First-principles data

According to LDA, TaNbP2 in P-6 (remark: doubtful: it includes the strain energy of another functional's geometry) has an enthalpy of formation of -0.44 eV/atom.
According to HSE06@PBE, a nanosheet of Hf$_3$S$_5$Te (+1.5% biaxial strain in its plane) has a theoretical band gap E$_g$ of 1.96 eV.
According to PBE, HfZrO4 in P-4m2 (-1.2% biaxial strain in the (100) plane) has a strain energy of 2.868 meV per atom and an average in-plane stress (tensile positive) of -3.287 GPa.
According to LAK, AuAg3 in P-6m2 (remark: doubtful: it includes the strain energy of another functional's geometry) has an enthalpy of formation of 0.07 eV/atom.
At the PBEsol level, cubic GeTiO$_3$ shows a crystal density of 4.946 g/cm³, a mean nearest-neighbour (NN) spacing of 2.078 Å, a lattice parameter along the a axis of 3.839 Å and an average of the 12 shortest interatomic distances from the Ge site of 2.714 Å.
According to optB88-vdW, SnGeHf$_2$O$_8$ in Cmm2, #35 (at 8 GPa) has an electron effective mass of 0.44 m_e.
According to HSE06@PBE, SnSiO$_4$ in Pmmm, #47 (at 20 GPa) has a theoretical band gap E$_g$ of 4.31 eV.
Measurements on Li2CoCl4 (Cmmm) find an ordered moment of 2.1 μB (for Co, 1.5 K, zero-field neutron powder diffraction). At the LDA level, Li$_2$CoCl$_4$ in Cmmm, #65 shows a largest atomic spin magnetic moment of 2.465 μ_B.
At the EAM (force field) level, W3Re in Immm (+3% uniaxial strain along [001]) shows a volume per atom of 15.4 Å3/atom.
According to PBE, Fe$_8$PtNi$_3$ in P$\bar{3}$m1, #164 has a DOS near E$_F$ (about ±0.4 eV) of 1.094 states/eV per atom, a spin polarization ratio near the Fermi energy of -46.95 % and a largest atomic spin magnetic moment of 2.680 μ_B.
At the RPBE+D3 level, LiAgB2 in P-6m2 (at 6 GPa) shows a volume per atom of 10.9 Å3/atom.
According to PET-OMat-S (machine-learned potential), MnVAsSb in P3m1, #156 (at 2 GPa) has a volume per atom of 17.7 Å3/atom.
According to r2SCAN, Fe$_5$Pd$_2$PtNi$_2$ in P4mm, #99 has a net magnetization of 1.78 Bohr magnetons per atom.
According to LDA, BiSbSe$_2$Te in R3m, #160 has a volume per atom of 28.2 Å3/atom.
At the PBE level, Zr$_2$TaNb$_2$N$_5$ in Imm2, #44 shows a DOS near E$_F$ (about ±0.2 eV) of 0.404 states/eV per atom.
According to PBEsol, L12 PdCu3 in Pm-3m has a DOS near E$_F$ (about ±0.2 eV) of 0.398 states/eV per atom and a ⟨v$_F$⟩ of 6.746 10⁵ m/s.
According to optB88-vdW, a nanosheet of ZrTiSn$_2$S$_8$ (+4% biaxial strain in its plane) has a VBM depth below vacuum of 7.01 eV.
According to SevenNet-l3i5 (machine-learned potential), La$_2$GeSiO$_7$ in Cm, #8 has a G$_{VRH}$ of 33.51 GPa, a Young's modulus E in the Hill approximation of 91.04 GPa, a ν$_{VRH}$ of 0.358, a longitudinal wave velocity of the polycrystalline aggregate of 5.652 km s⁻¹, a transverse wave speed c$_T$ in a polycrystalline solid of 2.656 km s⁻¹ and an elastic-constant Debye temperature T$_D$ of 356.3 K.
At the PBE level, Ni3Al4 in C2/m (-1% uniaxial strain along [001]) shows a distance from nickel to the furthest atom in its first coordination sphere of 2.523 Å and a mean transverse strain ε$_{trans}$ of 0.538 %.
Experiment gives ReCl4 (P2/c) a = 6.362, b = 6.273, c = 12.165 Å (X-ray diffraction, on the paper's own axes). At the PBE+D3(BJ) level, beta-rhenium tetrachloride in P2/c, #13 (+2% uniaxial strain along [001]) (remark: doubtful) shows a unit-cell parameter b of 6.493 Å.
According to PBE+D3, Rb$_5$PI$_2$ in P4/mmm, #123 (at 2 GPa) has a volume per atom of 45.4 Å3/atom.
At the r2SCAN+D3(BJ) level, HfCl$_3$ (hafnium trichloride) in P6$_3$/mcm, #193 (remark: doubtful) shows a DOS near E$_F$ (about ±0.2 eV) of 0.294 states/eV per atom.
According to GW (G0W0@PBE), cubic perovskite potassium magnesium trifluoride has a theoretical E$_g$^dir of 11.63 eV.
According to MACE-MPA-0 (machine-learned potential), TiTa$_3$Co$_8$ in P3m1, #156 (+0.75% uniaxial strain along [0001]) has a volume per atom of 12.7 Å3/atom.